Li2CaPbO4 (I-42m, #121); PET-OMAD-S (machine-learned potential); elastic stiffness constant C11: 193.6 GPa; elastic stiffness constant C12: 49.69 GPa; elastic stiffness constant C13: 40.79 GPa; elastic stiffness constant C33: 75.89 GPa; elastic stiffness constant C44: 27.37 GPa
rhombohedral perovskite lanthanum aluminate; PBEsol (remark: doubtful: the cell is unstable against strain in DFT); elastic stiffness constant C11: 263.7 GPa; elastic stiffness constant C12: 221.5 GPa; elastic stiffness constant C13: 97.12 GPa; elastic stiffness constant C33: 407.6 GPa; elastic stiffness constant C44: 87.74 GPa; vs experiment: C11 337 GPa (Brillouin scattering and ultrasound), C12 151 GPa (Brillouin scattering and ultrasound), C13 93 GPa (Brillouin scattering and ultrasound), C33 411 GPa (Brillouin scattering and ultrasound), C44 121 GPa (Brillouin scattering and ultrasound)
silver bifluoride (R-3m, #166), on the lattice of NaHF2; PET-OMAD-S (machine-learned potential); elastic stiffness constant C11: 53.54 GPa; elastic stiffness constant C12: 93.39 GPa; elastic stiffness constant C13: 105.6 GPa; elastic stiffness constant C33: 117.8 GPa; elastic stiffness constant C44: -17.47 GPa
fluorite-type titanium hydride; PBEsol (remark: doubtful: the cell is unstable against strain in DFT); elastic stiffness constant C11: 127.4 GPa; elastic stiffness constant C12: 163.4 GPa; elastic stiffness constant C44: -14.98 GPa
Pb2SSe (P3m1, #156); PET-OMat-S (machine-learned potential); elastic stiffness constant C11: 48.36 GPa; elastic stiffness constant C12: 50.51 GPa; elastic stiffness constant C13: 9.09 GPa; elastic stiffness constant C33: 48.95 GPa; elastic stiffness constant C44: 10.70 GPa
lead titanate (P4mm, #99), +0.75% biaxial strain in the (001) plane; PBEsol; elastic stiffness constant C11: 250.9 GPa; elastic stiffness constant C12: 102.8 GPa; elastic stiffness constant C13: 74.25 GPa; elastic stiffness constant C33: 67.85 GPa; elastic stiffness constant C44: 50.64 GPa; vs experiment: unstrained PbTiO3 (P4mm): C11 235 GPa (single crystal, Brillouin scattering), C12 101 GPa (Brillouin scattering), C13 77 GPa (single crystal, Brillouin scattering); unstrained PbTiO3 (tetragonal, P4mm): C33 66 GPa, C44 69 GPa
TiMoC (R3m, #160); MACE-MPA-0 (machine-learned potential) (remark: doubtful: the cell is unstable against strain in DFT); elastic stiffness constant C11: 372.0 GPa; elastic stiffness constant C12: 150.4 GPa; elastic stiffness constant C13: 125.7 GPa; elastic stiffness constant C33: 300.8 GPa; elastic stiffness constant C44: 0.91 GPa
W7Ta (P-4m2, #115); GFN1-xTB (tight binding); elastic stiffness constant C11: 702.9 GPa; elastic stiffness constant C12: 100.2 GPa; elastic stiffness constant C13: 100.1 GPa; elastic stiffness constant C33: 731.5 GPa; elastic stiffness constant C44: 0.15 GPa
dibarium nitride (R-3m, #166); PET-OMAD-S (machine-learned potential); elastic stiffness constant C11: 43.42 GPa; elastic stiffness constant C12: 18.12 GPa; elastic stiffness constant C13: 0.04 GPa; elastic stiffness constant C33: -0.08 GPa; elastic stiffness constant C44: -0.05 GPa
HfAlCN (P3m1); PET-OMAD-S (machine-learned potential) (remark: doubtful: the cell is unstable against strain in DFT); elastic stiffness constant C11: 438.6 GPa; elastic stiffness constant C12: 103.4 GPa; elastic stiffness constant C13: 20.69 GPa; elastic stiffness constant C33: 570.9 GPa; elastic stiffness constant C44: -289.0 GPa
boron nitride (P-6m2, #187), -1% biaxial strain in the (0001) plane; rev-vdW-DF2; elastic stiffness constant C11: 940.8 GPa; elastic stiffness constant C12: 238.8 GPa; elastic stiffness constant C13: 4.87 GPa; elastic stiffness constant C33: 35.61 GPa; elastic stiffness constant C44: 0.10 GPa
LiMg2P2 (I4/mmm, #139); PBEsol (remark: doubtful: the cell is unstable against strain in DFT); elastic stiffness constant C11: 87.50 GPa; elastic stiffness constant C12: 21.04 GPa; elastic stiffness constant C13: 43.85 GPa; elastic stiffness constant C33: 59.06 GPa; elastic stiffness constant C44: -34.81 GPa
thallium chloride (Fm-3m, #225), on the lattice of CsCl; PBE; elastic stiffness constant C11: 2.09 GPa; elastic stiffness constant C12: 3.95 GPa; elastic stiffness constant C44: 5.62 GPa
TaRhW2 (P4/mmm); PET-OMat-S (machine-learned potential) (remark: doubtful: the cell is unstable against strain in DFT); elastic stiffness constant C11: 220.3 GPa; elastic stiffness constant C12: 346.0 GPa; elastic stiffness constant C13: 208.4 GPa; elastic stiffness constant C33: 268.2 GPa; elastic stiffness constant C44: 72.22 GPa
HfSiC2 (R3m, #160); MACE-MPA-0 (machine-learned potential); elastic stiffness constant C11: 175.8 GPa; elastic stiffness constant C12: 139.4 GPa; elastic stiffness constant C13: 104.5 GPa; elastic stiffness constant C33: 287.9 GPa; elastic stiffness constant C44: -9.82 GPa
Heusler LiPd2Ge (Fm-3m, #225); PET-OMAD-S (machine-learned potential); elastic stiffness constant C11: 131.3 GPa; elastic stiffness constant C12: 135.1 GPa; elastic stiffness constant C44: 71.01 GPa
Ni2In-type magnesium stannide; PET-OMAD-S (machine-learned potential); elastic stiffness constant C11: 56.14 GPa; elastic stiffness constant C12: 44.13 GPa; elastic stiffness constant C13: 26.93 GPa; elastic stiffness constant C33: 73.30 GPa; elastic stiffness constant C44: -2.15 GPa
RhPtAl2 (P4/mmm, #123); PET-OMat-S (machine-learned potential); elastic stiffness constant C11: 193.8 GPa; elastic stiffness constant C12: 214.6 GPa; elastic stiffness constant C13: 141.6 GPa; elastic stiffness constant C33: 294.6 GPa; elastic stiffness constant C44: 87.20 GPa
Cd2PbS3 (I-4m2); PBEsol (remark: doubtful: the cell is unstable against strain in DFT); elastic stiffness constant C11: 70.51 GPa; elastic stiffness constant C12: 35.17 GPa; elastic stiffness constant C13: 49.14 GPa; elastic stiffness constant C33: 67.27 GPa; elastic stiffness constant C44: -117.3 GPa
PdCu2Sn (P-6m2, #187); PET-OMat-S (machine-learned potential) (remark: doubtful: the cell is unstable against strain in DFT); elastic stiffness constant C11: 97.24 GPa; elastic stiffness constant C12: 128.0 GPa; elastic stiffness constant C13: 81.66 GPa; elastic stiffness constant C33: 148.1 GPa; elastic stiffness constant C44: 28.47 GPa
TiSiC2 (R3m, #160); SevenNet-0 (machine-learned potential) (remark: doubtful: it relaxed to a cell whose proportions differ from the given one's by over 8%); elastic stiffness constant C11: 220.7 GPa; elastic stiffness constant C12: 307.3 GPa; elastic stiffness constant C13: 125.7 GPa; elastic stiffness constant C33: 231.4 GPa; elastic stiffness constant C44: -674.7 GPa
indium (R-3m, #166); PBEsol; elastic stiffness constant C11: 42.98 GPa; elastic stiffness constant C12: 30.34 GPa; elastic stiffness constant C13: 47.78 GPa; elastic stiffness constant C33: 52.05 GPa; elastic stiffness constant C44: 12.51 GPa; highest phonon frequency at q = 0 for the cell used in the calculation: 137.2 cm^-1
bcc gold; PET-OMAD-S (machine-learned potential); elastic stiffness constant C11: 155.9 GPa; elastic stiffness constant C12: 169.2 GPa; elastic stiffness constant C44: 57.31 GPa; highest phonon frequency at q = 0 for the cell used in the calculation: 155.5 cm^-1
Cu3OI (Pm-3m, #221); MACE-MPA-0 (machine-learned potential); elastic stiffness constant C11: 69.52 GPa; elastic stiffness constant C12: 71.51 GPa; elastic stiffness constant C44: 7.89 GPa
NaN3 (R-3m); PET-OMAD-S (machine-learned potential); elastic stiffness constant C11: 30.87 GPa; elastic stiffness constant C12: 11.38 GPa; elastic stiffness constant C13: 20.39 GPa; elastic stiffness constant C33: 88.31 GPa; elastic stiffness constant C44: -3.44 GPa
MoSiC2 (P-4m2, #115); PET-OMAD-S (machine-learned potential); elastic stiffness constant C11: 326.9 GPa; elastic stiffness constant C12: 106.5 GPa; elastic stiffness constant C13: 195.2 GPa; elastic stiffness constant C33: 339.0 GPa; elastic stiffness constant C44: -16.68 GPa
TiNi2Pt (Fm-3m); EAM (force field) (remark: doubtful: the cell is unstable against strain in DFT); elastic stiffness constant C11: 147.1 GPa; elastic stiffness constant C12: 154.8 GPa; elastic stiffness constant C44: 87.66 GPa
V (Im-3m); PET-OMAD-S (machine-learned potential); elastic stiffness constant C11: 214.1 GPa; elastic stiffness constant C12: 136.2 GPa; elastic stiffness constant C44: -5.28 GPa; vs experiment: C11 230.98 GPa (bcc, single crystal, 300 K), C12 118.7 GPa (single crystal, 298 K, adiabatic), C44 43.1 GPa (bcc, single crystal)
Au2PdSn (P-6m2, #187); PBEsol (remark: doubtful: the cell is unstable against strain in DFT); elastic stiffness constant C11: 102.4 GPa; elastic stiffness constant C12: 126.7 GPa; elastic stiffness constant C13: 107.9 GPa; elastic stiffness constant C33: 156.1 GPa; elastic stiffness constant C44: 31.80 GPa
α-strontium; PBE; elastic stiffness constant C11: 19.98 GPa; elastic stiffness constant C12: 24.03 GPa; vs experiment: C11 14.7 GPa (single crystal, 298 K), C12 12.04 GPa (from measured phonon spectra)
NiCu2Pt (F-43m, #216); MACE-MPA-0 (machine-learned potential) (remark: doubtful: the cell is unstable against strain in DFT); elastic stiffness constant C11: 139.3 GPa; elastic stiffness constant C12: 169.9 GPa; elastic stiffness constant C44: 95.97 GPa
CdPbSe2 (P-4m2, #115); PET-OMAD-S (machine-learned potential) (remark: doubtful: the cell is unstable against strain in DFT); elastic stiffness constant C11: 54.33 GPa; elastic stiffness constant C12: 36.54 GPa; elastic stiffness constant C13: 42.27 GPa; elastic stiffness constant C33: 53.89 GPa; elastic stiffness constant C44: -14.47 GPa